Calculations on ZnHfO3 in No. 148 with LDA (remark: doubtful: it includes the strain energy of another functional's geometry) yield an E_form of -2.88 eV atom⁻¹.

Calculations on C48H26N20 in No. 2 (at 1.5 GPa) with optB88-vdW (remark: doubtful: the gap is so narrow that the bands may be crossed or inverted) yield a theoretical electronic band gap of 0.06 eV.

With r2SCAN, we obtain for RbCdCO3F in No. 187 an E_form of -1.90 eV atom⁻¹.

With LDA, we obtain for CdAlSbTe in R3m an elastic constant C33 of 98.65 GPa, an elastic constant C44 of 20.17 GPa, a VRH Poisson's ratio of 0.315, a longitudinal sound velocity vl (polycrystalline) of 3.967 km s⁻¹, a transverse elastic wave velocity in the polycrystal of 2.061 km s⁻¹ and an elastic Debye temperature θD of 220.0 K.

With EAM (force field), we obtain for TiAl2 in I41/amd (at 10 GPa) a volume of 15.6 Å^3/atom. When TiAl2 (Cmmm) at ambient pressure is measured, the volume is 16.09 Å³/atom (diffraction).

Calculations on Nb2Ti2BiSb in No. 107 (on the lattice of Zr2Ti2BiSb) with PBEsol yield a DOS within ~0.2 eV of EF of 0.928 states/eV per atom, an elastic constant C11 of 85.41 GPa, an elastic constant C12 of 48.02 GPa, an elastic constant C13 of 139.9 GPa, an elastic constant C33 of 37.46 GPa and an elastic constant C44 of -8.61 GPa.

Calculations on Cu3TaS3Te in No. 160 (-2% uniaxial strain along [1-100]) with PBEsol yield a me* of 1.12 m_0.

With rSCAN, we obtain for Mg3In2Ge3 in No. 71 a theoretical electronic band gap of 0.00 eV.

Calculations on ZrSn2S6 in No. 162 with LDA (remark: doubtful: it includes the strain energy of another functional's geometry) yield an E_form of -0.80 eV atom⁻¹.

Calculations on L12-ordered Fe3Pt (spins up-up-down) with BEEF-vdW yield a DOS within ~0.2 eV of EF of 1.731 states/eV per atom, a mean magnitude of the group velocity on the Fermi surface of 1.713 10⁵ m/s, a near-EF spin polarization of 26.13 %, a largest atomic spin magnetic moment of 2.516 Bohr magnetons and an energy relative to the FM-initialized state of 182.0 meV per Fe atom. Measurements on Fe3Pt (Pm-3m) find an ordered moment of 2.7 μB (for Fe).

Calculations on YLuN2 in No. 164 (+2.4% biaxial strain in the (0001) plane) with LDA yield a theoretical electronic band gap of 0.00 eV.

With PBEsol+DMFT, we obtain for SbMnSe5 in P21/m a largest paramagnetic-state d-shell local moment at long times of 3.305 Bohr magnetons and a max. instantaneous d moment of 3.516 Bohr magnetons.